{"compound": "alpha-nickel(II) sulfide", "space_group": "P6_3/mmc", "system": "biaxially strained by +2.4% in the (0001) plane", "method": "PET-OMat-S (machine-learned potential)", "V/N [Å³/atom]": 14, "measured": "unstrained NiS (P63/mmc): volume = 13.60 Å³/atom (diffraction)"}
{"compound": "InGaAl2N4", "space_group": "P3m1", "system": "+2% uniaxial strain along [0001]", "method": "PBE", "unit-cell parameter a [angstrom]": 3.238, "unit-cell parameter c [angstrom]": 10.88, "D_calc [g cm⁻³]": 4.952, "nearest-neighbor distance averaged over all atoms [angstrom]": 1.956, "shortest Ga nearest-neighbour distance [angstrom]": 1.992, "maximum first-shell bond length around gallium [angstrom]": 1.995}
{"compound": "tetragonal BaTiO3", "space_group": "P4mm", "system": "+2% biaxial strain in the (110) plane", "method": "rigid-ion Morse (force field)", "remark": "doubtful", "E(ε) − E(0) [meV atom⁻¹]": 10.67, "average of the two in-plane principal stresses (tension taken as positive) [GPa]": 6.450}
{"compound": "Hf1 O6 Sr2 Zr1", "space_group": "Amm2", "method": "MACE-MPA-0 (machine-learned potential)", "lowest optical phonon frequency at Γ (imaginary shown as negative) [cm⁻¹]": 18.59}
{"compound": "Li1 S2 Sb1", "space_group": "R-3m", "method": "PBEsol", "c13 [GPa]": 26.83, "c33 [GPa]": 71.56, "c44 [GPa]": 25.84, "Poisson's ratio (Voigt–Reuss–Hill average)": 0.247, "vL (polycrystal) [km/s]": 4.702, "speed of sound (shear waves, polycrystal) [km/s]": 2.725}
{"compound": "rock salt zinc sulfide", "space_group": "Fm-3m", "method": "r2SCAN", "energy per atom referenced to form 1 in space group P63mc [meV atom⁻¹]": 313.8}
{"compound": "CsCl-type cobalt monosilicide", "method": "PW91", "total magnetic moment per atom [μB/atom]": 0.3}
{"compound": "Ba4 Hf1 O6", "space_group": "R-3c", "system": "biaxially strained by +1% in the (0001) plane", "method": "PBE", "E(ε) − E(0) [meV atom⁻¹]": 1.598, "average of the two in-plane principal stresses (tension taken as positive) [GPa]": 1.492}
{"compound": "O6 Pb1 Sr2 Zr1", "space_group": "Amm2", "method": "PBE0", "calculated direct band gap [eV]": 3.445}
{"compound": "Mo1 O6 Re1", "space_group": "P4/mmm", "system": "biaxially strained by +0.8% in the (001) plane", "method": "PBE", "DOS near EF (about ±0.2 eV) [states/eV per atom]": 0.163, "E(ε) − E(0) [meV atom⁻¹]": 3.341, "average of the two in-plane principal stresses (tension taken as positive) [GPa]": 4.774}
{"compound": "Si4 Ti3 Zr1", "space_group": "Pm", "system": "under biaxial strain of -3% in the (001) plane, other dimensions fixed", "method": "PET-OMat-S (machine-learned potential)", "E(ε) − E(0) [meV atom⁻¹]": 32.67, "average of the two in-plane principal stresses (tension taken as positive) [GPa]": -11.90}
{"compound": "1T-platinum ditelluride", "system": "uniaxially strained by +3% along [0001]", "method": "rev-vdW-DF2", "DOS near EF (about ±0.2 eV) [states/eV per atom]": 0.438, "average Fermi velocity [10⁵ m/s]": 5.434, "E(ε) − E(0) [meV atom⁻¹]": 2.443, "applied uniaxial stress (σ > 0 for tension) [GPa]": 1.019}
{"compound": "PdNi6", "space_group": "Immm", "method": "MEAM (force field)", "remark": "without LO-TO splitting", "highest Γ-point phonon frequency [cm⁻¹]": 302}
{"compound": "C1 Nb1 Ta1", "space_group": "P-3m1", "method": "optB86b-vdW", "calculated band gap [eV]": 0.0}
{"compound": "Hf1 O8 Zr3", "space_group": "P4/mmm", "system": "pressurized to 1.5 GPa", "method": "r2SCAN", "average electron effective mass [m₀]": 0.90}
{"compound": "copper gallium diselenide", "space_group": "Pmn2_1", "system": "biaxially strained by +2% in the (100) plane", "method": "LDA", "unit-cell parameter a [angstrom]": 3.874, "unit-cell parameter b [angstrom]": 7.954, "unit-cell parameter c [angstrom]": 5.620, "D_calc [g cm⁻³]": 5.585, "nearest-neighbor distance averaged over all atoms [angstrom]": 2.369, "shortest Ga nearest-neighbour distance [angstrom]": 2.357, "measured": "unstrained CuGaSe2 (chalcopyrite, I-42d): density = 5.56 g/cm³"}